v2-sregTM gives In3Bi3Se3S5 (P1) a calculated band gap of 0.00 eV.

HSE06 hybrid DFT predicts that a (100) film of YPd2Ga (about 7 Å thick, with Al for the outermost Ga) has a calculated band gap of 0.00 eV.

optPBE-vdW gives the (010) face of In3PSb2 (Cm) (t_film = 20.1 Å) a calculated band gap of 0.24 eV.

r2SCAN meta-GGA predicts that the (10-11) face of Mn3Ga4 (R-3m) (t_film = 3.5 Å) has a calculated band gap of 0.00 eV.

HISS gives the (11-20) surface of Au6AgSn8 (R-3) (8.1 Å film) a calculated band gap of 0.00 eV.

HSE06 hybrid DFT predicts that the (101) face of ordered Ti2Ge0.5Si0.5 (P4/mcc) (t_film = 9.6 Å) has a calculated band gap of 0.00 eV.

r2SCAN meta-GGA predicts that Sc3RhCo2 (P4/mmm) has a calculated band gap of 0.00 eV.

SG4 predicts that SnZrS3 (Pnma) has a calculated band gap of 1.02 eV. As measured, SnZrS3 (Pnma) has a band gap of 1.21 eV (powder, optical measurement).

WC predicts that the (001) surface of Sc2MoO6 (P42/mnm) (18.5 Å film) has a calculated band gap of 1.73 eV.

r2SCANh gives ordered ZnZr0.5Ti1.5O5 (Cm) a calculated band gap of 3.98 eV.

DFT (PBEsol) gives a (001) film of Hf2Zn3 (thickness ≈ 8 Å, In substituted for the outermost Zn) a calculated band gap of 0.00 eV.

WC predicts that the (11-20) face of SrLaZn2Si2 (P-3m1) (t_film = 10.5 Å) has a calculated band gap of 0.00 eV.

HSE06 hybrid DFT gives BaSnS3 (Pnma) a calculated band gap of 1.73 eV.

M06 predicts that Ag2HgBr4 (Fmm2) has a calculated band gap of 3.05 eV.

DFT (PBEsol) predicts that CaLa2CSn (Cmmm) has a calculated band gap of 0.00 eV.

rVV10 gives the (10-10) surface of U2Co3Si (P63/mmc) (4.4 Å film) a calculated band gap of 0.00 eV.

GW (G0W0@HSE06) predicts that tetragonal PbTiO3 (P4mm) has a calculated band gap of 3.83 eV.

DFT (PBEsol) predicts that Li3PdGa2Al3 (P-62m) has a calculated band gap of 0.00 eV.

HSE06 hybrid DFT predicts that the (001) face of TaNbN (P21/m) (t_film = 10.8 Å) has a calculated band gap of 0.00 eV.

DFT (PBEsol) gives the (101) face of Zr4NiGa (P4/mcc) (t_film = 4.1 Å) a calculated band gap of 0.00 eV.

HSE06+D3 predicts that a sheet of ZrGeSSe3 (Cmc21) (2 ML) has a calculated band gap of 1.56 eV.

r2SCAN meta-GGA predicts that the (311) face of NbIr3 (Pm-3m) (t_film = 3.5 Å) has a calculated band gap of 0.00 eV.

HISS+SOC predicts that the (100) surface of RuPS (P21/c) (10.7 Å film) has a calculated band gap of 1.13 eV.

HSE06 hybrid DFT predicts that YbAuSb (P63mc) has a calculated band gap of 0.00 eV.